Calculated properties

[r2SCAN+rVV10] KMn4P3 (P4/mmm): cell volume per atom = 19.4 Å³ per atom
[r2SCAN] Li2PtIn (F-43m): cell volume per atom = 15.8 Å³ per atom
[r2SCAN] NaMgBi (P-62m): cell volume per atom = 27.6 Å³ per atom
[r2SCANh] RbZn4P3 (P4/mmm): cell volume per atom = 20.6 Å³ per atom; vs experiment: volume 20.74 Å³/atom (200 K, diffraction)
[r2SCAN+rVV10] Rb2NaLuBr6 (P2_1/c): cell volume per atom = 31.8 Å³ per atom
[r2SCAN] K2SeS2 (P2_1): cell volume per atom = 28.9 Å³ per atom
[r2SCAN+rVV10] KBeSb (P63/mmc): cell volume per atom = 27.2 Å³ per atom
[PBE] GdRhSi (P-6m2): cell volume per atom = 19.8 Å³ per atom
[r2SCAN+rVV10] HBr phase III: cell volume per atom = 21.5 Å³ per atom; vs experiment: volume 23.36 Å³/atom (diffraction)
[r2SCAN] Pb2ScRuO6 (C2/m): cell volume per atom = 12.9 Å³ per atom
[r2SCAN] ordered Ba0.5Sr0.5Ru2As2 (P4/mmm): cell volume per atom = 20.7 Å³ per atom
[r2SCAN+rVV10] TlTmTe2 (P6_3/mmc): cell volume per atom = 33.2 Å³ per atom
[PBE] LaFe3 (P6_3/mmc): cell volume per atom = 18.2 Å³ per atom
[r2SCAN+rVV10] struvite-type RbMgPO4·6H2O: cell volume per atom = 9.2 Å³ per atom; vs experiment: volume 9.68 Å³/atom (293 K, diffraction)
[r2SCAN+U] BiMnVO5 (P-1): cell volume per atom = 14.1 Å³ per atom
[PBE] Dy3Pd2Si3 (Cmcm): cell volume per atom = 19.6 Å³ per atom
[r2SCAN] LuCoB4 (Cmmm): cell volume per atom = 9.0 Å³ per atom
[r2SCAN+U+rVV10] K2NiMnCl6 (P21/c): cell volume per atom = 23.0 Å³ per atom
[PBE] Li3TeI (R3m): cell volume per atom = 27.6 Å³ per atom
[r2SCAN] Sc3Mg2NiSi3 (Amm2): cell volume per atom = 17.3 Å³ per atom
[r2SCAN+rVV10] AgHgSbSe4 (I-4): cell volume per atom = 27.3 Å³ per atom
[vdW-DF-cx] LiSnN (R3m): cell volume per atom = 15.2 Å³ per atom
[r2SCAN+U] FeF3 (P4/mbm): cell volume per atom = 13.9 Å³ per atom; vs experiment: FeF3 (R-3c): volume 12.98 Å³/atom (diffraction)
[r2SCAN] Zr4CdSi2 (Cmmm): cell volume per atom = 19.2 Å³ per atom